First-principles data

SrCa₃Ge₄ (Cm, No. 8), +2% uniaxial strain along [100], other dimensions held
functional: PET-OMAD-S (machine-learned potential)
frequency of the lowest Γ-point optical mode (negative values denote imaginary frequencies): 78.87 cm^-1

PbSi4C3Ge2 (Cm)
functional: r²SCAN+rVV10
density of states N(E) averaged over approximately EF ± 0.2 eV: 0.098 states/eV per atom

Zr₃N₂ (R3̄m, No. 166), at 4.5 GPa
functional: HISS
frequency of the lowest Γ-point optical mode (negative values denote imaginary frequencies): 120.3 cm^-1

Nb₆Mn₄AgPd (I4/mmm, No. 139)
functional: BLYP
remark: doubtful: it includes the strain energy of another functional's geometry
ΔEf: -0.01 eV atom⁻¹

Rb₅NaO₂Te (P4/mmm, No. 123)
functional: HISS
ΘD (elastic): 155.0 K

GaAl₃N₃As (P3m1, No. 156), -1.6% biaxial strain in the (0001) plane
functional: DFT-PBEsol
remark: doubtful
E(ε) − E(0): 4.873 meV/atom

TaW₃CN₃ (Pmm2, No. 25)
functional: PET-OMat-S (machine-learned potential)
ΔEf: -0.49 eV atom⁻¹

Fe2Pd4CuPt (Cmmm), at 16 GPa
functional: DFT-PBEsol
density of states N(E) averaged over approximately EF ± 0.2 eV: 0.677 states/eV per atom
degree of spin polarisation around EF: -33.06 %
largest single-site spin moment (m_max): 3.144 μB

GaPSSe₃ (P1, No. 1), on the lattice of GaAsSSe3
functional: DFT-r2SCAN
frequency of the lowest Γ-point optical mode (negative values denote imaginary frequencies): 56.97 cm^-1

Cs₄HgP₂ (R3̄m, No. 166)
functional: GAM
electron effective mass m*: 0.28 m₀

zinc blende ZnO
functional: DFT-HSE06
V/N: 11.9 Å³/atom
experiment: ZnO (P63mc): volume = 11.90 Å³/atom (293 K, diffraction)

Ca2Au2AsP (P3m1), +1.8% shear strain between [0001] and [11-20]
functional: DFT-r2SCAN
remark: doubtful; without LO-TO splitting
highest phonon wavenumber at q = 0 (without LO–TO splitting): 223 cm^-1

WRu₃Si₄ (R3, No. 146), +1.5% shear strain between [11-20] and [1-100]
functional: PET-MAD-S 1.6 (machine-learned potential)
frequency of the lowest Γ-point optical mode (negative values denote imaginary frequencies): 110.2 cm^-1

aluminium thiophosphate (AlPS₄) (I4̄, No. 82)
functional: r²SCAN+D3(BJ)
length of lattice vector a: 5.488 angstrom
c: 8.722 angstrom
D_calc: 2.354 g/cc
average nearest-neighbor distance: 2.081 angstrom
shortest interatomic distance involving Al: 2.263 angstrom

Ga2O3 (Ia-3)
functional: DFT-HSE06
V/N: 9.9 Å³/atom
experiment: Ga2O3 (C2/m): volume = 10.44 Å³/atom (273 K, diffraction)

Co₃Al₂Ge₂ (Immm, No. 71), +1% biaxial strain in the (100) plane
functional: CHGNet 0.3.0 (machine-learned potential)
V/N: 13.1 Å³/atom